{"formula": "GeNa2O4Zn", "sg": "P-3m1", "xc": "DFT (PBEsol)", "calculated energy gap [eV]": 0.00}
{"formula": "AgH2NaO2", "sg": "Pma2", "xc": "DFT (PBEsol)", "enthalpy of formation [eV per atom]": -0.94}
{"formula": "AsCaISr", "sg": "Pmm2", "xc": "DFT (PBEsol)", "enthalpy of formation [eV per atom]": -1.15}
{"formula": "Nb2WMo", "sg": "Pmm2", "case": "-1% biaxial strain in the (001) plane", "xc": "DFT (PBE)", "V/N [Å³ per atom]": 16.7}
{"formula": "SbScSe3", "case": "2D sheet", "xc": "DFT-LDA", "remark": "doubtful", "electron affinity χ [eV]": 5.19}
{"formula": "HfMnNb2O8", "sg": "P2", "xc": "PBE+U", "unit-cell edge length a [Å]": 4.880, "unit-cell parameter b [Å]": 5.840, "c-axis length [Å]": 5.174, "lattice parameter β (conventional cell) [degrees]": 91.00}
{"formula": "MgZnO2", "sg": "R-3m", "case": "-1% uniaxial strain along [1-100]", "xc": "DFT (PBE)", "remark": "without LO-TO splitting", "highest phonon wavenumber at q = 0 (without LO–TO splitting) [cm⁻¹]": 529}
{"formula": "ordered Sn1.5Ge1.5N4", "sg": "R3", "xc": "PET-MAD-S 1.6 (machine-learned potential)", "V/N [Å³ per atom]": 13.2}
{"formula": "wurtzite TeZn", "sg": "P6_3mc", "xc": "PBEsol+D3", "VRH shear modulus G [GPa]": 21.46, "isotropic Young's modulus in the Voigt–Reuss–Hill (VRH) scheme [GPa]": 57.41, "stiffness matrix element C11 [GPa]": 92.03, "stiffness matrix element C12 [GPa]": 49.12, "stiffness matrix element C13 [GPa]": 36.62, "expt.": "TeZn (F-43m): shear modulus 23 GPa (polycrystal, 298 K), Young's modulus 61.1 GPa"}
{"formula": "ordered AlP0.25As0.75", "sg": "Amm2", "case": "-2.4% biaxial strain in the (001) plane, other dimensions held", "xc": "HSE06 hybrid DFT", "calculated lowest direct bandgap [eV]": 2.129}
{"formula": "Rh2S3", "sg": "R-3c", "case": "at 1.5 GPa", "xc": "DFT (PBE)", "calculated lowest direct bandgap [eV]": 0.632, "expt.": "Rh2S3 (Pbcn) at ambient pressure: band gap 0.8 eV (300 K, thermal activation)"}
{"formula": "Al2GaIn4P7", "sg": "R3m", "xc": "MACE-MPA-0+D3(BJ) (machine-learned potential)", "V/N [Å³ per atom]": 23.4}
{"formula": "Hf5Nb", "sg": "Pmm2", "xc": "PET-OMAD-S (machine-learned potential)", "enthalpy of formation [eV per atom]": 0.07}
{"formula": "Pb2BiNbO6", "sg": "P4/mmm", "xc": "DFT (PBE)", "N(E_F) [states/eV per atom]": 0.188}
{"formula": "Co2FeNi", "sg": "P4/mmm", "case": "-1% uniaxial strain along [100]", "xc": "DFT-LDA", "remark": "doubtful", "DOS near E_F (about ±0.2 eV) [states/eV per atom]": 1.081, "spin polarization around the Fermi energy [%]": -26.06}
{"formula": "GeSe", "case": "sheet, -1.5% biaxial strain in its plane", "xc": "DFT (PBEsol)", "ionization potential (IP) [eV]": 4.14}
{"formula": "Ga3AlN4", "sg": "P3m1", "case": "+0.8% uniaxial strain along [0001]", "xc": "PBEsol+D3", "electron effective mass m* [m_e]": 0.20}
{"formula": "Cd2HgS2Se", "sg": "Imm2", "xc": "DFT (PBE)", "remark": "doubtful: the gap is so narrow that the bands may be inverted", "electron effective mass m* [m_e]": 0.04}
{"formula": "PtRu3", "sg": "R-3m", "xc": "DFT (PBEsol)", "V/N [Å³ per atom]": 13.8}
{"formula": "FeSi-type RuSi", "sg": "P2_13", "xc": "PET-OMat-S (machine-learned potential)", "V/N [Å³ per atom]": 13.3}
{"formula": "BaClF", "sg": "P4/nmm", "case": "on the lattice of SrFCl", "xc": "r2SCAN meta-GGA", "remark": "without LO-TO splitting", "highest phonon wavenumber at q = 0 (without LO–TO splitting) [cm⁻¹]": 344}
{"formula": "Ag5Ge2", "sg": "R-3m", "xc": "DFT (PBEsol)", "calculated energy gap [eV]": 0.00}
{"formula": "AlCMo2 MAX phase", "sg": "P6_3/mmc", "case": "at 3 GPa", "xc": "r2SCAN meta-GGA", "DOS near E_F (about ±0.2 eV) [states/eV per atom]": 0.445}
{"formula": "rutile (O2Ti)", "case": "+1.5% uniaxial strain along [001], other dimensions held", "xc": "WC", "strain energy [meV per atom]": 3.490, "uniaxial stress (+ tensile, − compressive) [GPa]": 7.120}